[PBEsol] ordered Al0.5In0.25Ga0.25Te0.75Se0.25 (Immm): volume = 24.5 Å³/atom
[PET-MAD-S 1.6+D3(BJ) (machine-learned potential)] GaIn5Se6 (Cm): volume = 28.5 Å³/atom
[PET-OMat-S (machine-learned potential)] anti-CdI2-type dititanium oxide: volume = 12.3 Å³/atom
[r²SCAN] Cd2ZnSeTe2 (Imm2): volume = 30.7 Å³/atom
[PBEsol] MgO (F-43m): volume = 11.9 Å³/atom; vs measured: MgO (Fm-3m): volume 9.31 Å³/atom (296 K, diffraction)
[PBEsol] zinc-blende ZnS (F-43m): volume = 19.2 Å³/atom; vs measured: volume 19.84 Å³/atom (diffraction)
[PBE+D3(BJ)] Hf2ZrSe6 (C2/m): volume = 24.3 Å³/atom
[PBEsol] ThCr2Si2-type BaCu2S2: volume = 18.5 Å³/atom; vs measured: BaCu2S2 (Pnma): volume 19.67 Å³/atom (diffraction)
[PBE] N3Ti2Zr (P2/m): volume = 10.6 Å³/atom
[MACE-MPA-0 (machine-learned potential)] ordered In0.5Ga0.5AlO3 (Cm): volume = 11.2 Å³/atom
[PBEsol] As3BiCu4S4 (Pm): volume = 20.0 Å³/atom
[PBEsol] C2PbSi (R3m): volume = 14.0 Å³/atom
[r²SCAN] AuS2Y (P3m1): volume = 24.4 Å³/atom
[PET-OMAD-S (machine-learned potential)] GeSi3TiV (C2): volume = 13.5 Å³/atom
[r²SCAN+SOC] NaTh (Cmmm): volume = 33.6 Å³/atom
[PBE] CdSnTe2 (R-3m): volume = 30.5 Å³/atom